DFT results

Ag1 Cr1 Se2 [#160], spins alternating (10-11) planes by HSE03 -> computed band gap 0.92 eV [measured: Ag1 Cr1 Se2 (ordered layered phase, R3m): band gap = 0.5 eV (single crystal, optical conductivity from reflectivity)]
PbO [Pmn21], +1.5% biaxial strain in the (010) plane by rev-vdW-DF2 -> computed band gap 1.74 eV [measured: unstrained PbO (phase not stated): band gap = 2.8 eV]
GdPd3 [Pm-3m], +1.6% biaxial strain in the (110) plane by DFT-PBEsol -> computed band gap 0.00 eV
Hg1 Se1 Te1 Zn1 [#156], +3% biaxial strain in the (11-20) plane, other dimensions held by WC -> computed band gap 0.00 eV
Bi1 Sb1 Se1 Te2, two-dimensional structure, +4.5% uniaxial strain in its plane, at right angles to a shortest lattice vector, other dimensions held by PBE0@PBE -> computed band gap 1.35 eV
Ba2 O6 Sc1 Ta1 [#123], -3.6% biaxial strain in the (001) plane, other dimensions held by DFT-PBEsol -> computed band gap 1.03 eV [measured: unstrained Ba2 O6 Sc1 Ta1 (Fm-3m): band gap = 4.66 eV (powder, diffuse reflectance)]
ordered Mg0.75Zn0.25O [#166], +1% uniaxial strain along [11-20] by revPBE+D3(BJ) -> computed band gap 3.18 eV
LiBaF3 [Pm-3m] by GW (G0W0@LDA) -> computed band gap 10.16 eV [measured: optical gap = 10.08 eV (single crystal, VUV absorption edge)]
Al9 Cd1 Mn1 Mo1 [#187] by optB88-vdW -> computed band gap 0.00 eV
ordered Ge0.5Si0.5O2 [#4] by HSEsol -> computed band gap 6.43 eV
S1 Se1 W1 [#8], +3% uniaxial strain along [010], other dimensions held by GFN1-xTB (tight binding) -> computed band gap 1.43 eV [measured: S1 Se1 W1 (P3m1): optical gap = 1.89 eV (film, 1 layer, 4 K, reflectance contrast and photoluminescence)]
Al1 As1 B1 N1 [#160] by HSE06@PBE -> computed band gap 0.96 eV
AuGaGeSe4 [I-4], +2.25% shear strain between [001] and [100] by DFT (LDA) -> computed band gap 0.40 eV
MgO [P63mc], on the lattice of ZnO by hybrid DFT (HSE06) -> computed band gap 5.06 eV [measured: unstrained MgO (Fm-3m): band gap = 7.8 eV]
InAlP2 [R3m], +1% biaxial strain in the (0001) plane by HSE03 -> computed band gap 1.78 eV [measured: Al0.5In0.5P (alloy, F-43m): smallest direct gap = 2.61 eV (film, 6e+17 carriers per cm³, p-type cladding layer in laser structure, photoreflectance)]
Al2 La1 Lu1 O6 [#164] by HSE06@PBE -> computed band gap 4.99 eV
S2 Se3 Te1 Zn6 [#156] by DFT (r2SCAN) -> computed band gap 0.82 eV
Sb2SeTe2, sheet by HSE06@PBE -> computed band gap 0.96 eV
Au2 I6 Li1 Sb1 [#83] by hybrid DFT (HSE06) (remark: doubtful: the step to a band edge, which was taken from another method's bands, may not hold here) -> computed band gap 1.07 eV
Ge8 S1 Se4 Te3 [#6] by hybrid DFT (HSE06) -> computed band gap 1.08 eV
PdCuSn8 [C222], -2.4% uniaxial strain along [100] by PBE+SOC -> computed band gap 0.00 eV
Ag2 Al1 Li1 [#123], P4/mmm order with 33% unlike pairs by TPSS -> computed band gap 0.00 eV
Ge1 La1 O8 Si1 Ta1 [#119], -0.75% biaxial strain in the (100) plane by SCAN -> computed band gap 3.52 eV
CaCu5-type YCo5, -2.25% uniaxial strain along [0001], other dimensions held by DFT-PBEsol -> computed band gap 0.00 eV
ordered AlAs0.25P0.75 [#215] by HSE06@PBE -> computed band gap 1.97 eV
B2 TiCo, -2.25% uniaxial strain along [111], other dimensions held by DFT (LDA) -> computed band gap 0.00 eV [measured: unstrained TiCo (Pm-3m): band gap = 0 eV (a metal, no gap)]
Ge1 Si2 [#15], -3.6% biaxial strain in the (001) plane by GFN1-xTB (tight binding) (remark: doubtful: the gap is so narrow that the bands may be crossed or inverted) -> computed band gap 0.11 eV
MgFeCr4O8 [Imm2], -1.5% uniaxial strain along [100] by DFT-PBE -> computed band gap 0.00 eV
YSc4N5 [C2/m] by PBE0 -> computed band gap 1.60 eV
In3P2As [Cm], Cm order with 39% unlike pairs by GW (G0W0@PBE) -> computed band gap 0.75 eV
monoclinic ZrO2 [P21/c] by hybrid DFT (HSE06) -> computed band gap 5.23 eV [measured: band gap = 5.5 eV]
ordered Ga1.5Al0.5O3 [#146], -3% biaxial strain in the (0001) plane by PBE0@PBE -> computed band gap 5.86 eV [measured: Ga1.5Al0.5O3 (alloy, monoclinic beta, C2/m): band gap = 5.15 eV (film, XPS energy loss onset)]